Q: What does PET-OMAD-S (machine-learned potential) give for Ti3Ta3C4Si2 [P3m1]?
A: The formation enthalpy is -0.82 eV atom⁻¹.

Q: What does PET-OMAD-S (machine-learned potential) give for Ti2Ru3AgAl2 [P4/mmm]?
A: The frequency of the lowest Γ-point optical mode (negative values denote imaginary frequencies) is 81.90 cm^-1.

Task: estimate the PBEsol result for TiCs2Se3 [Cmcm] (+2% biaxial strain in the (010) plane, other dimensions held).
Answer: frequency of the lowest Γ-point optical mode (negative values denote imaginary frequencies) 31.19 cm^-1

Experimentally, Fe3Ge (Fm-3m) has a saturation moment per atom of 1.323 μB (saturation magnetisation).
Task: estimate the HSE06 result for D03 Fe3Ge (remark: doubtful: the run may have ended in a false, metastable or unconverged electronic or spin state).
Answer: net magnetization 2.13 μB per atom

Q: What does LDA give for MgIn2SnAs4 [I-42m] (+1.5% biaxial strain in the (001) plane, other dimensions held)?
A: The calculated band-gap energy is 0.00 eV.

Q: What does HSE06 give for BiSb3O8 [C2] (+2% biaxial strain in the (001) plane)?
A: The calculated band-gap energy is 3.61 eV.

Q: What does HSE06 give for CoKCs2H6 [Fm-3m]?
A: The Poisson's ratio (Voigt–Reuss–Hill average) is 0.257, the longitudinal acoustic velocity (polycrystalline average) is 3.319 km/s, the aggregate shear-wave velocity V_S is 1.897 km/s and the Debye temperature from elastic constants is 247.1 K.

Experimentally, Pd (Fm-3m) has a plasma energy of 5.67 eV (from infrared Drude fit, optical), a plasma energy of 5.46 eV (Drude fit by eye to infrared optical constants) and a plasma energy of 6.5 eV (crystalline, Drude fit).
Task: estimate the PBEsol result for Pd [R-3m].
Answer: DOS near E_F (about ±0.2 eV) 2.242 states/eV per atom, average band velocity magnitude at E_F 2.364 10⁵ m/s, free-carrier plasma energy averaged over all directions 6.064 eV, free-carrier plasma energy in the ab plane 6.585 eV, Drude ħω_p (c-axis component) 4.857 eV and ρ_0λ averaged over transport directions 4.631 10⁻¹⁶ Ω m²

Q: What does LDA give for Bi2In3ScO4 [Amm2]?
A: The atomic volume is 18.0 Å³ per atom.

Q: What does r²SCAN give for Ca2SrS3 [P-3m1]?
A: The hole eff. mass (directional harmonic avg.) is 0.538 m_e.

Task: estimate the r²SCAN result for YGdMg10 [C2/m].
Answer: net magnetization 0.63 μB per atom

Task: estimate the MACE-MPA-0 (machine-learned potential) result for V10ScZr [C2/m].
Answer: atomic volume 15.0 Å³ per atom

Task: estimate the WC result for La2CaTe3 [P-3m1].
Answer: calculated band-gap energy 0.00 eV

Task: estimate the PET-OMAD-S+D3(BJ) (machine-learned potential) result for BiSeCl [P6_3mc] (on the lattice of BiSeBr) (remark: without LO-TO splitting).
Answer: highest-frequency Γ mode without LO–TO splitting 209 cm^-1

When NbScO4 (monoclinic wolframite-type, P2/c) is measured, the band gap is 4.8 eV (powder, UV-vis diffuse reflectance).
Task: estimate the HSEsol result for NbScO4 [Cmc2_1].
Answer: calculated E_g (direct) 4.560 eV

Q: What does WC give for Al2CuAsS2 [I-4m2]?
A: The formation enthalpy is -0.68 eV atom⁻¹.

Q: What does HSE06 give for RuMo2 [I4/mmm] (remark: without LO-TO splitting)?
A: The highest-frequency Γ mode without LO–TO splitting is 298 cm^-1.

Task: estimate the LDA result for BiSnCu [F-43m] (remark: without LO-TO splitting).
Answer: highest-frequency Γ mode without LO–TO splitting 112 cm^-1

Task: estimate the r²SCAN result for Ga2CoNb [P4/mmm] (on the lattice of VCoGa2).
Answer: net magnetization 0.12 μB per atom

Q: What does HISS give for InTi2 [P6_3/mmc]?
A: The DOS near E_F (about ±0.2 eV) is 0.584 states/eV per atom.

Task: estimate the r²SCAN+rVV10 result for SnH4 [C2/c] (at 8 GPa).
Answer: lattice parameter along the a axis 7.798 Å, cell length b 3.766 Å, lattice constant c 7.789 Å, density ρ 4.291 g/cc, average nearest-neighbor distance 1.698 Å and mean bond length between the Sn site and its 4 nearest neighbours 1.698 Å

Task: estimate the r²SCAN result for CsCl-type BaTe (remark: without LO-TO splitting).
Answer: highest-frequency Γ mode without LO–TO splitting 69 cm^-1

Q: What does r²SCAN+D3(BJ) give for In2B3N5 [I-4m2] (at 2 GPa)?
A: The calculated E_g (direct) is 0.929 eV.

Q: What does HSE06 give for RhMo2Nb2Ta [I4mm] (at 8 GPa)?
A: The atomic volume is 15.8 Å³ per atom.